Simulation summary

Crystal; Symmetry; Case; Theory; Remark; Result; expt.
pyrite-type PtN₂; -; +2.4% biaxial strain in the (001) plane; DFT (r2SCAN); doubtful; static relative permittivity 23.4; -
HgAlSI; P3m1; -; DFT (LDA); -; volume per atom 26.9 Å³/atom; -
NaAgCdSiO4; I-4; -; DFT (r2SCAN); -; m_e* 0.39 mₑ; -
Ir₄Fe; R3̄m; -; hybrid DFT (HSE06); -; theoretical electronic band gap 0.00 eV; -
Au₂AgCsSe₂; C2/m; -; optB88-vdW; doubtful: it relaxed to a cell whose proportions differ from the given one's by over 8%; volume per atom 31.3 Å³/atom; -
GaInMn₆C₂; Fm3̄m; -; DFT (PBEsol); -; net spin moment 0.81 Bohr magnetons per atom; -
Ba2SrIn2As3P; Cm; -; rev-vdW-DF2; doubtful: it includes the strain energy of another functional's geometry; E_mix (ref. Ba₂SrIn₂As₄ and Ba₂SrIn₂P₄, both C2/m) 5.641 meV atom⁻¹; -
WPt2In; P4/mmm; -; PET-MAD-S 1.6 (machine-learned potential); -; "VRH shear modulus G 60.39 GPa; aggregate Young's modulus Y (VRH) 163.0 GPa; stiffness matrix element C11 277.5 GPa; stiffness matrix element C12 149.2 GPa; stiffness matrix element C13 122.7 GPa; stiffness matrix element C33 279.3 GPa"; -
GaIn₃Se₂S₂; R3m; +3% uniaxial strain along [11-20], other dimensions held; rev-vdW-DF2; -; theoretical direct gap E_g,dir 0.369 eV; -
Ga₂NiRh₃; P2/m; on the lattice of Rh3PtGa2; DFT (PBEsol); -; lowest Γ-point phonon frequency excluding acoustic modes (imaginary reported as negative) 73.85 cm⁻¹; -
Bi₃S₃O₂; I4/mmm; +0.8% biaxial strain in the (001) plane; r²SCAN+D3(BJ); -; theoretical electronic band gap 0.53 eV; -
SnCdAg₂S₃Se; Cm; -; PET-MAD-S 1.6 (machine-learned potential); -; bulk modulus 51 GPa; -
TiScY; I4mm; on the lattice of YScZr; optB88-vdW; -; "DOS near E_F (about ±0.2 eV) 1.873 states/eV per atom; average Fermi velocity 1.906 10⁵ m/s"; -
InGa2AlSbAs3; Amm2; -; DFT (r2SCAN); -; "maximum zone-centre vibrational frequency of the computational cell 323.6 cm⁻¹; E_mix (ref. InGa₂AlSb₄ and InGa₂AlAs₄, both Amm2) 46.83 meV atom⁻¹"; -
GaIn₃Au₄Hf₄; P4̄3m; -; DFT (r2SCAN); -; ΔH_f -0.52 eV/atom; -
CdZn₂BeTe₄; P4̄2m; -; DFT (r2SCAN); -; ΔH_f -0.51 eV/atom; -
Pb₃GeO₆; R3̄; -; DFT (PBEsol); -; θ_D^el 318.8 K; -
Tl₂K₃RbI₆; C2; -; r²SCAN+SOC; doubtful: it includes the strain energy of another functional's geometry; ΔH_f -1.47 eV/atom; -
FeLaSi₃; I4mm; -; DFT (PBEsol); without LO-TO splitting; highest-frequency Γ mode without LO–TO splitting 396 cm⁻¹; -
YLuZr; P3m1; -; SevenNet-l3i5 (machine-learned potential); -; "VRH shear modulus G 19.10 GPa; aggregate Young's modulus Y (VRH) 52.37 GPa; stiffness matrix element C11 90.77 GPa; stiffness matrix element C12 52.44 GPa; stiffness matrix element C13 51.62 GPa; stiffness matrix element C33 118.7 GPa"; -
tetragonal HfSrO₃; -; +1% biaxial strain in the (001) plane; DD-RSH-CAM; -; theoretical direct gap E_g,dir 6.982 eV; HfSrO3 (Pnma): band gap 6.1 eV (film, spectroscopic ellipsometry)
Cr₃Ta₄; P6/mmm; +3.6% uniaxial strain along [0001], other dimensions held; DFT (PBEsol); -; "DOS near E_F (about ±0.2 eV) 0.809 states/eV per atom; strain energy per atom 22.81 meV atom⁻¹; stress along the uniaxial loading direction (positive for tension) 12.91 GPa"; -
AgKC₂; P4/mmm; -2.25% biaxial strain in the (110) plane, other dimensions held; DFT (LDA); -; lowest Γ-point phonon frequency excluding acoustic modes (imaginary reported as negative) 63.11 cm⁻¹; -
V₄WZr; F4̄3m; -; MACE-MPA-0 (machine-learned potential); without LO-TO splitting; highest-frequency Γ mode without LO–TO splitting 280 cm⁻¹; -